V3W2Mo3 (#71), (100) face, film 4.6 angstroms in thickness by HSE06 hybrid DFT => electronic density of states near the Fermi level (within about 0.2 eV) 0.821 states/eV per atom
HfPt8 (#139) by GGA-PBEsol => electronic density of states near the Fermi level (within about 0.4 eV) 0.846 states/eV per atom
CrRu3 (Pmmn), (100) surface, 8.4 Å film by MACE-MPA-0 (machine-learned potential) => surface energy γ 2.33 J/m2
YRuSn3 (#107), scandium dopant on an yttrium site (Sc(Y)), 1 out of 5 by GGA-PBEsol => substitution energy E_sub 1.12 eV
NbPt2Se3Te3 (#8) by r²SCAN+rVV10 => mean nearest-neighbour (NN) distance of selenium for a coordination number of 3 2.566 angstrom
Hf2SnS5Se, sheet by r2SCAN meta-GGA => ionisation energy 6.61 eV
orthorhombic BeSiN2, zinc dopant on a silicon site (Zn(Si)), 1 out of 8 by GGA-PBEsol => net spin magnetic moment per cell 2 Bohr magnetons, highest spin moment of any atom 0.241 Bohr magnetons
CaMgSbI (#166), two-dimensional (2D) nanosheet, 1L nanosheet by rMS-RPBEl => calculated Eg 1.70 eV
Mg4Pt2PdAu (#166) by GGA-PBEsol => electronic density of states near the Fermi level (within about 0.4 eV) 0.334 states/eV per atom
MnCo2As2 (#164) by r2SCAN meta-GGA => electronic density of states near the Fermi level (within about 0.4 eV) 0.686 states/eV per atom, spin polarization near the Fermi level -12.87 %, highest spin moment of any atom 3.933 Bohr magnetons
In2Au2Sn (#164), (0001) face, film 12.8 angstroms in thickness by r²SCAN+SOC => work function Φ 4.08 eV
MgMoO4 (Cmcm) by HSE06 hybrid DFT => calculated largest Eg near the Fermi energy 5.633 eV, calculated electronic gap between occupied and empty levels 5.633 eV [observed: MgMoO4 (C2/m): band gap 4.97 eV (single crystal, optical absorption edge)]
Mg2Hg4S2Te3Se (#8) by MACE-MPA-0 (machine-learned potential) => VRH shear modulus G 13.44 GPa, Young's modulus (Voigt–Reuss–Hill average) 36.00 GPa, ω_max(Γ) of the simulation cell 249.6 cm⁻¹, enthalpy of mixing ΔH_mix from the P3m1 end members MgHg2STe2 and MgHg2SSe2 -2.854 meV atom⁻¹, νH 0.340, polycrystalline longitudinal elastic wave velocity vl 3.018 km s⁻¹
Hf6GaP2 (P-62m) by r²SCAN+SOC (remark: doubtful: it includes the strain energy of another functional's geometry) => enthalpy of formation -0.84 eV atom⁻¹
Zr4CoPd (#124), (110) face, film 9.1 angstroms in thickness by r²SCAN+rVV10 => surface energy γ 1.85 J/m2
Mg5Ag4Cu (P4/mmm) by GGA-PBEsol => mean atomic volume 17.2 Å^3/atom
Ir2ZnAl (Fm-3m), (110) surface, 12.7 Å film by optB88-vdW (remark: doubtful) => electronic density of states near the Fermi level (within about 0.2 eV) 0.512 states/eV per atom
Ge13SiC2 (P1), Pb substituting for Ge (site 2 of 13), 1 in 26 by DFT-LDA (remark: doubtful: it includes the strain energy of another functional's geometry) => substitution energy E_sub 0.40 eV
MgY2Ga2 (#127), (100) face, film 14.6 angstroms in thickness by r2SCAN meta-GGA => electronic density of states near the Fermi level (within about 0.2 eV) 0.726 states/eV per atom
Mn2FeGe3 (#65) by r2SCAN meta-GGA => mean atomic volume 14.9 Å^3/atom
ZrNb5N6 (#187), neutral zirconium monovacancy (V(Zr)), 48-site supercell by GGA-PBEsol => electronic density of states near the Fermi level (within about 0.4 eV) 0.261 states/eV per atom
SrMn2C2 (#139), (100) face, film 3.5 angstroms in thickness by optB88-vdW => electronic density of states near the Fermi level (within about 0.2 eV) 0.516 states/eV per atom, spin polarization near the Fermi level 6.38 %, highest spin moment of any atom 1.293 Bohr magnetons
L10 NiPt, chromium dopant on a platinum site (Cr(Pt)), 1 out of 16 by PET-OMat-S (machine-learned potential) => substitution energy E_sub -0.06 eV
Ga7Te10 (R32), Au substituting for Ga (site 1 of 3), 1 in 14 by PBEsol0 => calculated largest Eg near the Fermi energy 0.877 eV, highest spin moment of any atom 0.154 Bohr magnetons
InGa5P6 (#25) by HSE06 hybrid DFT => calculated largest Eg near the Fermi energy 2.214 eV, calculated electronic gap between occupied and empty levels 2.214 eV
W2Cr4GeSi (#123) by r2SCAN meta-GGA => electronic density of states near the Fermi level (within about 0.4 eV) 0.533 states/eV per atom, spin polarization near the Fermi level -34.87 %, highest spin moment of any atom 1.365 Bohr magnetons
KLiMgO2 (#12), (100) face, film 9.3 angstroms in thickness by HSE06 hybrid DFT => calculated Eg 4.04 eV
V2Mo2Al3 (#166), neutral vanadium monovacancy (v(V)), 28-site supercell by TM => electronic density of states near the Fermi level (within about 0.4 eV) 0.598 states/eV per atom
CoPt2Cu2 (#166) by MACE-MPA-0 (machine-learned potential) => enthalpy of formation -0.08 eV atom⁻¹
Mg2Rh (I4/mmm), (110) surface, 4.5 Å film by rVV10 => work function Φ 4.07 eV
Hf2TiNi4Si4 (#71), silver dopant on a nickel site (Ag(Ni)), 1 out of 12 by r2SCAN meta-GGA => substitution energy E_sub 2.30 eV
Sr2PdCuAs2 (#38) by GGA-PBEsol => mean atomic volume 22.6 Å^3/atom